Simulation summary

| compound | space group | system | theory | remark | result | measured |
|---|---|---|---|---|---|---|
| Ge3SiO8 | Cmmm | - | HSEsol | - | formation energy per atom -2.1 eV per atom | - |
| GeSe2S8O18F6 | P-1, No. 2 | - | r²SCAN+D4 | - | shear modulus G 7 GPa; Young's modulus E 17 GPa | - |
| ZnTaWN3 | P63mc | - | r²SCAN+rVV10 | - | total magnetic moment per atom 0.0 μB per atom | - |
| FeMn2Si | F-43m, No. 216 | - | r²SCAN | - | total magnetic moment per atom 0.5 μB per atom | - |
| GeTe4 | I-42d, No. 122 | (001) surface plane | r²SCAN+rVV10 | perhaps lowered by a distortion | surface energy σ 0.3 J m-2 | - |
| VTaLaSrO6 | Pc, No. 7 | - | r²SCAN+U | - | total magnetic moment per atom 0.0 μB per atom | - |
| Sr7LaSi16 | P6/mmm | - | r²SCAN+rVV10, for the best-conducting or the mean polarisation | - | lowest plasmon energy for the most conductive or the average polarisation 2.53 eV | - |
| HfSe | P-6m2, No. 187 | - | r²SCAN | - | RMS Fermi velocity vF,rms 3.34 10⁵ m/s; Drude plasma frequency for E ∥ a 0.88 eV; ωp (E ∥ b) 0.88 eV; c-axis plasma frequency 1.18 eV | - |
| Tc5Si3 | I4/mcm, No. 140 | (110) surface plane | r²SCAN | - | surface energy σ 2.3 J m-2 | - |
| TaAu2CuTeSe3 | Cm, No. 8 | - | r²SCAN | - | average volume per atom 27 Å3/atom | - |
| Hf2V3Si | P63/mmc | start: r²SCAN | G0W0 from r²SCAN | - | G0W0 quasiparticle lifetime of electrons 2 eV above the Fermi level 5.3 fs; mean free path for inelastic scattering of 2 eV electrons at the G0W0 level 0.7 nm; τh at 2 eV (G₀W₀) 2.3 fs; inelastic mean free path (IMFP) of 2 eV holes from G₀W₀ 0.5 nm; mean free path for inelastic scattering of 5 eV electrons at the G0W0 level 0.2 nm | - |
| Ho2NaTe3 | P3m1, No. 156 | - | r²SCAN | - | average volume per atom 30 Å3/atom | - |
| Heusler GaFeCo2 | - | (110) surface plane | r²SCAN | - | surface energy σ 2.2 J m-2 | - |
| Fe6Ta4TiSb5 | P1, No. 1 | - | r²SCAN | - | formation energy per atom -0.1 eV per atom | - |
| SnSb4As3 | Pm, No. 6 | (10-2) surface plane | r²SCAN | - | surface energy σ 0.3 J m-2 | - |
| Ba6SrBi3F8 | Pbam | - | r²SCAN+rVV10 | - | shear modulus G 22 GPa; Young's modulus E 56 GPa | - |
| AlGe2Si2As | P3m1, No. 156 | - | r²SCAN+rVV10 | - | average volume per atom 22 Å3/atom | - |
| Tc2MoHf4ScO | P4/mmm, No. 123 | spin-orbit: if heavy | Eliashberg theory (on r²SCAN's linear response, with PBEsol's spin-orbit correction) | - | coherence length ξ of the defect-free superconductor from r2SCAN, with any correction for spin-orbit interaction 77 nm; r2SCAN pairing gap variation over the Fermi surface, with spin-orbit correction if any 66 %; electron–phonon coupling constant times mean square phonon energy (r2SCAN, including any spin–orbit correction) 244 meV² | - |
| FeCoLi2O4 | P2/m, No. 10 | - | r²SCAN+U | - | average volume per atom 9 Å3/atom | - |
| Ta2VO6 | P42/mnm | (110) surface | r²SCAN | - | electron work function 4.2 eV | - |
| Cd4GeTeS5 | Cc, No. 9 | - | HSE | - | calculated band gap 2.4 eV | - |
| A15 AuNb3 | - | - | r²SCAN | - | average volume per atom 18 Å3/atom | volume = 17.73 Å³/atom (diffraction) |
| In4Se5 | C2, No. 5 | temperature: 600, bands: hse06, carriers: electrons, doping: 19 | r²SCAN's bands fitted to HSE06's (with spin-orbit coupling) | - | bandgap of the input band structure (HSE06 with SOC) 1.01 eV | - |
| Pb2ZrTiO6 | P4mm | - | HSE | - | total (electronic + ionic) dielectric constant 90 | PbZr0.5Ti0.5O3 (tetragonal perovskite, mainly c-axis oriented, slight rhombohedral content, P4mm): static permittivity = 250 (film, along c, 300 K, LCR meter) |